First-principles data

Cu₂AgPd₃ (P-3m1)
functional: r2SCAN
average volume per atom: 14.2 Å³/atom

WOI4 (P-1)
functional: rVV10
average volume per atom: 31.4 Å³/atom

Zn₄As₂IBr (I-4), +0.8% (100) biaxial strain
functional: LDA
average volume per atom: 25.0 Å³/atom

Al₃GaP₃Sb (Cm)
functional: GFN1-xTB (tight binding)
average volume per atom: 22.4 Å³/atom

Ti₂SiSn (I-4m2)
functional: PBEsol
average volume per atom: 16.5 Å³/atom

LaPdAs (F-43m)
functional: SCAN+rVV10
average volume per atom: 23.6 Å³/atom

HfSc₂S₄ (Cmmm)
functional: HSE06
average volume per atom: 19.5 Å³/atom

InZn₂YMg (I-4m2)
functional: HSE06
average volume per atom: 21.2 Å³/atom

SnLa₂BaO₆ (R3)
functional: HSEsol+SOC
average volume per atom: 16.4 Å³/atom

Rb2H2Se (C2/c)
functional: PBEsol
average volume per atom: 25.1 Å³/atom

CuBSe₂ (C2/m)
functional: HSE06
average volume per atom: 19.0 Å³/atom

Si2N2O (Cmc21)
functional: PET-OMat-S (machine-learned potential)
average volume per atom: 12.2 Å³/atom
expt.: volume = 11.82 Å³/atom (diffraction)

TiTaMo2 (F-43m)
functional: HSE06
average volume per atom: 16.1 Å³/atom

HfGeN₂O (I4mm)
functional: WC
average volume per atom: 15.6 Å³/atom

BiAgSr (I4₁md), at 2 gigapascals
functional: WC
average volume per atom: 29.2 Å³/atom
expt.: BiAgSr (P63/mmc) at ambient pressure: volume = 29.10 Å³/atom (diffraction)

TiZr₂TaN₄ (Pmm2)
functional: r2SCAN
average volume per atom: 11.1 Å³/atom

V3W5 (Im-3m), -1.5% biaxial strain in the (110) plane
functional: r2SCAN
average volume per atom: 14.6 Å³/atom

ZrBaN₂ (P4/nmm)
functional: r2SCAN
remark: doubtful: two programs disagree under PBEsol
average volume per atom: 18.3 Å³/atom

SiO2 (C2)
functional: LDA
average volume per atom: 13.4 Å³/atom
expt.: SiO2 (P3221): volume = 12.55 Å³/atom (diffraction)

MgZrCu (P4/nmm)
functional: PET-OMat-S (machine-learned potential)
average volume per atom: 18.9 Å³/atom

MgMnC₂O₆ (R-3)
functional: r2SCAN
average volume per atom: 9.7 Å³/atom

Sn₂Si₃Ge₃ (Cm)
functional: r2SCAN
average volume per atom: 24.3 Å³/atom

Cu₃BaB₂ (P6/mmm)
functional: r2SCAN+SOC
average volume per atom: 13.4 Å³/atom

Cu2CdHfSe2Te2 (Fmm2), +0.5% biaxial strain in the (001) plane
functional: r2SCAN
average volume per atom: 27.2 Å³/atom

Mg₃BN₃ (P4/mmm), -3% (001) biaxial strain
functional: rVV10
average volume per atom: 10.4 Å³/atom
expt.: unstrained Mg3BN3 (P63/mmc): volume = 12.46 Å³/atom (diffraction)

HgMgSe₂ (Pmn2₁)
functional: AM05
average volume per atom: 26.2 Å³/atom

Y4AsBi2Sb (Cmmm)
functional: HSE06
average volume per atom: 29.2 Å³/atom

MnGa (Pm-3m)
functional: r2SCAN
average volume per atom: 14.2 Å³/atom

LiPdAl2 (Fm-3m)
functional: r2SCAN+rVV10
average volume per atom: 13.8 Å³/atom
expt.: volume = 13.81 Å³/atom (diffraction)

InBi₂SbSe₆ (Pm)
functional: HSE06
average volume per atom: 29.7 Å³/atom

SnGaInLa (Pmmm)
functional: PET-OMAD-S (machine-learned potential)
average volume per atom: 24.4 Å³/atom

TaNaN₂ (I-42d)
functional: MS-B86bl
average volume per atom: 16.0 Å³/atom